r2SCAN+rVV10 predicts that Na4HgP2 (space group R-3m) has a formation energy of -0.5 eV per atom. r²SCAN gives Ba2SbTe (space group P21/m) (spin-unpolarized) a density of 5.15 g/cm³ and a cohesive energy of 3.86 eV/atom. r2SCAN+U predicts that Na3MoO4 (space group Pmn21) has a calculated band gap of 1.4 eV. r2SCAN+rVV10 gives CaCuF4 (space group I4/mcm) a density of 4.05 g/cm³, an energy above competing phases of -14 meV/atom and a cohesive energy of 4.74 eV/atom. r²SCAN gives Ni3Bi2S2 (space group I213) an energy above competing phases of -11 meV/atom and a states at Fermi level of 0.24 per eV per atom. r²SCAN predicts that LaScGe3 (space group P63/mmc) has a volume of 22 Å³ per atom. r²SCAN gives Ca2LaVO6 (space group Cmc21) a calculated least direct gap of 2.98 eV. r2SCAN fit to orders gives ZnCoGeS4 (space group I-42m) (transition: Néel) a Curie-Weiss temperature by the fit to orders of -580 K, a magnon bandwidth by the fit to orders of 74 meV and a magnon speed by the fit to orders of 25.3 km/s. r²SCAN gives VMnSb (space group P-62m) a formation energy of -0.1 eV per atom. GGA-PBEsol gives AuBe5-type ZrNi5 (space group F-43m) (remark: the magnetic order is undecided) a net magnetic moment of 0.1 μB per atom. GGA-PBE gives potassium tetrachloroborate (space group P63) a calculated band gap of 5.3 eV. r²SCAN gives sodium silanide (space group R3m) a density of 1.24 g/cm³, an energy above competing phases of 74 meV/atom and a cohesive energy of 2.60 eV/atom. GGA-PBEsol gives pyrite-type rhodium ditelluride a density of 8.95 g/cm³ and a states at Fermi level of 0.67 per eV per atom. In experiments on it, the density is 8.89 g/cm³ (pyrite, polycrystal, X-ray density from lattice parameter). LDA against the same mixture predicts that MgCo2NiC (space group P4/mmm) (compare: mixture) has an energy in LDA above the mixture of its competing phases of -95 meV per atom. r²SCAN predicts that YBeC (space group P63/mmc) has a formation energy of -0.3 eV per atom. HSE06 predicts that CsYSe2 (space group P63/mmc) has a calculated band gap of 2.7 eV. r²SCAN predicts that CeGd2Pt2 (space group R-3) has a density of 11.11 g/cm³, an energy above competing phases of 17 meV/atom, a cohesive energy of 5.70 eV/atom and a states at Fermi level of 1.01 per eV per atom. HSE06 gives barium zirconium borate (space group R-3c) a calculated band gap of 6.2 eV. r²SCAN gives Ba2Mn2Sn3Sb2 (space group P4mm) a largest atomic moment of 4.20 μB, a magnetisation of 0.00 T, a size of the spin polarisation at Fermi level of 0.0 % and a lead of parallel spins over the best other order of -259.1 meV per magnetic atom. PBE+D3 gives lithium cuprate (space group Immm) a largest atomic moment of 0.56 μB, a magnetisation of 0.00 T and a lead of parallel spins over the best other order of -12 meV per magnetic atom. In the lab, it shows an ordered moment of 0.963 μB (orthorhombic Immm, single crystal, for Cu, 2 K, single-crystal neutron diffraction) and a saturation moment per atom of 0.198 μB (single crystal, in a saturating field, 1.45 K, pulsed-field magnetization to 60 T). phonons at Γ and the response to a field (r2SCAN+rVV10) gives K2TlTaTe4 (space group I-42m) (temperature: 300, carriers: holes, doping: 19) a static permittivity, as AMSET was given it of 12.1 and a polar phonon's effective energy of 11 meV. r²SCAN predicts that CsUO3I (space group Cmcm) has a density of 5.62 g/cm³, an energy above competing phases of -19 meV/atom and a cohesive energy of 5.41 eV/atom. r2SCAN+U gives Ca3FeO4 (space group R-3m) a formation energy of -2.8 eV per atom. GGA-PBE predicts that Na2Ca3Ta2O9 (space group R32) has a density of 4.84 g/cm³, an energy above competing phases of 66 meV/atom and a cohesive energy of 6.00 eV/atom.